First-principles data

[DFT-HSE06] InGa5PAs5 (P2), Te substituting for As (site 3 of 3), 1 in 10: calculated width of the largest electronic gap close to EF = 1.008 eV, calculated energy gap between occupied and unoccupied states = 0.000 eV
[r2SCAN+SOC] C3S (P6₃mc), Al_Si, 1 out of 4: calculated width of the largest electronic gap close to EF = 3.506 eV, calculated energy gap between occupied and unoccupied states = 0.000 eV
[BLYP] dibismuth tritelluride, ultrathin sheet: calculated width of the largest electronic gap close to EF = 1.121 eV, calculated energy gap between occupied and unoccupied states = 1.121 eV
[DFT-HSE06] LuGaB₂O₅N (P1), long dopant–dopant distance: calculated width of the largest electronic gap close to EF = 2.986 eV, calculated energy gap between occupied and unoccupied states = 2.986 eV, net magnetic moment of the simulation cell (spin only) = 2 μ_B, maximum atom-resolved spin moment = 0.508 μ_B, pairwise interaction energy ΔE_int (positive = repulsive) = -0.017 eV
[AM05] TiHf2NbO8 (Cmmm), neutral O vacancy (next to 2 Hf and 1 Ti), 24-atom cell: calculated width of the largest electronic gap close to EF = 2.018 eV, calculated energy gap between occupied and unoccupied states = 0.000 eV
[B3LYP] silicon(IV) oxide (Ibam): calculated width of the largest electronic gap close to EF = 7.781 eV, calculated energy gap between occupied and unoccupied states = 7.781 eV [experiment: SiO2 (quartz, P3121): band gap = 9.0 eV (approximate)]
[SOGGA] Ag₂BiO₃ (Pnn2): calculated width of the largest electronic gap close to EF = 0.999 eV, calculated energy gap between occupied and unoccupied states = 0.561 eV [experiment: band gap = 1.25 eV (orthorhombic Pnn2, ceramic, spectroscopic ellipsometry)]
[B1WC] HfSn₃S₂Se₆ (Pm), Te_S (next to 3 Sn), 1 out of 8 (remark: doubtful): calculated width of the largest electronic gap close to EF = 0.444 eV, calculated energy gap between occupied and unoccupied states = 0.444 eV
[DFT-r2SCAN] YVO₃ (Pnma): calculated width of the largest electronic gap close to EF = 1.746 eV, calculated energy gap between occupied and unoccupied states = 0.262 eV [experiment: band gap = 1.5 eV (orthorhombic perovskite, G-type spin and C-type orbital order, single crystal, 10 K, reflectivity with Kramers-Kronig analysis)]
[DFT-HSE06] UOF4 (R3m): calculated width of the largest electronic gap close to EF = 4.935 eV, calculated energy gap between occupied and unoccupied states = 4.935 eV
[HISS] WSTe, neutral S vacancy in a sheet, 36-atom cell: calculated width of the largest electronic gap close to EF = 1.464 eV, calculated energy gap between occupied and unoccupied states = 1.464 eV
[DFT-HSE06] Cd3ZnSe3Te (R3m), As substituting for Te, 1 in 4: calculated width of the largest electronic gap close to EF = 1.357 eV, calculated energy gap between occupied and unoccupied states = 0.000 eV
[DD-r2SCANH] SrCa₃Sn₄O₁₂ (Pm), In_Sn (site 2 of 2), 1 out of 8: calculated width of the largest electronic gap close to EF = 3.667 eV, calculated energy gap between occupied and unoccupied states = 1.167 eV, net magnetic moment of the simulation cell (spin only) = 1 μ_B, maximum atom-resolved spin moment = 0.540 μ_B
[DFT-HSE06] MgLaNO (Pca2₁), Bi_Mg, 1 out of 8: calculated width of the largest electronic gap close to EF = 1.985 eV, calculated energy gap between occupied and unoccupied states = 0.000 eV
[DD-RSH-CAM] Cd2SnSiO6 (R3): calculated width of the largest electronic gap close to EF = 4.659 eV, calculated energy gap between occupied and unoccupied states = 4.659 eV
[RS-DDH] InTaO4 (C2/m), Hf substituting for Ta, 1 in 6 (remark: doubtful): calculated width of the largest electronic gap close to EF = 3.036 eV
[DFT-PBEsol] pyrite-type zinc dioxide, Mg_Zn, 12.5% Mg-doped: calculated width of the largest electronic gap close to EF = 2.347 eV, calculated energy gap between occupied and unoccupied states = 2.347 eV [experiment: ZnO2 (Pa-3): band gap = 4.5 eV (nanostructure, optical measurement)]
[DFT-PBEsol] GeS2 (Fdd2), W substituting for Ge (site 2 of 2), 1 in 12: calculated width of the largest electronic gap close to EF = 0.748 eV, calculated energy gap between occupied and unoccupied states = 0.501 eV [experiment: undoped GeS2 (phase not stated): band gap = 3.4 eV]
[DFT-HSE06] alpha-divanadium pentoxide (Pmmn), Se_O (1-fold site), 1 out of 20: calculated width of the largest electronic gap close to EF = 2.004 eV, calculated energy gap between occupied and unoccupied states = 2.004 eV [experiment: undoped V2O5 (Pmmn): band gap = 2.1 eV]
[DFT-PBEsol] Cs₂CaF₄ (I4/mmm), Rb_Cs, 1 out of 10: calculated width of the largest electronic gap close to EF = 6.218 eV, calculated energy gap between occupied and unoccupied states = 6.218 eV
[DFT-HSE06] sodalite-type C4A3, Ag_Ca, 1 out of 8: calculated width of the largest electronic gap close to EF = 3.831 eV, calculated energy gap between occupied and unoccupied states = 0.958 eV, net magnetic moment of the simulation cell (spin only) = 1 μ_B, maximum atom-resolved spin moment = 0.443 μ_B
[B3LYP] Ba₃In₂WO₉ (P3̄m1), neutral In_Ba (site 2 of 2), 45-atom supercell: calculated width of the largest electronic gap close to EF = 1.971 eV, calculated energy gap between occupied and unoccupied states = 1.971 eV, net magnetic moment of the simulation cell (spin only) = 1 μ_B, maximum atom-resolved spin moment = 0.211 μ_B
[DFT-HSE06] YSc₃In₂N₆ (P3m1), P_N (site 1 of 6), 1 out of 24: calculated width of the largest electronic gap close to EF = 1.252 eV, calculated energy gap between occupied and unoccupied states = 1.252 eV
[DFT-HSE06] K₃Nb₂BiO₉ (P3̄m1), neutral Va_K (site 2 of 2), 30-atom supercell: calculated width of the largest electronic gap close to EF = 2.143 eV, calculated energy gap between occupied and unoccupied states = 0.000 eV, net magnetic moment of the simulation cell (spin only) = 1 μ_B, maximum atom-resolved spin moment = 0.195 μ_B